| Crystal | Space group | System | Functional | Remark | Result | measured |
|---|---|---|---|---|---|---|
| SnMgGe2N4 | Cm | +2.4% biaxial strain in the (001) plane, other dimensions held | GGA-PBEsol | doubtful | reciprocal of the direction-averaged inverse hole effective mass 0.912 m₀ | - |
| CdHgZnS3 | P3m1 | -3.6% biaxial strain in the (0001) plane, other dimensions held | PBE0 | - | theoretical min. direct gap 2.121 eV | - |
| CsCl-type CaTl | Pm-3m | +1.12% shear strain between [001] and [110] | PET-OMat-S (machine-learned potential) | - | lowest zone-center optical phonon frequency (negative if imaginary) 115.5 cm^-1 | - |
| CsRbZrF6 | P-3m1 | -0.75% uniaxial strain along [1-100] | r²SCAN | - | average Poisson strain 0.258 % | - |
| ordered Mg0.5Zn0.5GeO3 | R3 | -1.2% uniaxial strain along [11-20] | LDA | - | average electron effective mass 0.28 m₀ | - |
| HfCl4 | P2/c | +1.5% biaxial strain in the (001) plane, other dimensions held | PBE0@PBE | - | theoretical min. direct gap 6.303 eV | - |
| V3MnAs2 | Pm | - | GGA-PBE | - | largest single-site spin moment (m_max) 3.120 μB | - |
| KMgAs | P4/nmm | - | GGA-PBEsol | - | V/N 26.4 Å³/atom | - |
| RuGa2 | Fddd | - | MACE-MPA-0 (machine-learned potential) | - | bulk modulus B_0 162 GPa | - |
| Pb3ZrTi2O9 | Pm | -1% uniaxial strain along [010] | HSE06 | - | theoretical min. direct gap 3.533 eV | - |
| TaW2Ge3Si3 | I4mm | - | PET-OMat-S (machine-learned potential) | - | ΔE_f -0.16 eV/atom | - |
| K2Sn2O3 | I213 | - | HSE06@PBE | - | theoretical electronic band gap 1.77 eV | - |
| YNiAl | P-62m | - | LAK | doubtful: it includes the strain energy of another functional's geometry | ΔE_f -0.52 eV/atom | - |
| PdPtF6 | R-3 | - | PET-OMat-S (machine-learned potential) | - | V/N 13.9 Å³/atom | volume = 13.11 Å³/atom (diffraction) |
| ordered Cd0.5Hg0.5I2 | P-4m2 | -2.25% biaxial strain in the (001) plane | PBE+D3 | - | theoretical min. direct gap 1.552 eV | - |
| As3GaN4 | P3m1 | - | optB88-vdW | - | ΔE_f 0.33 eV/atom | - |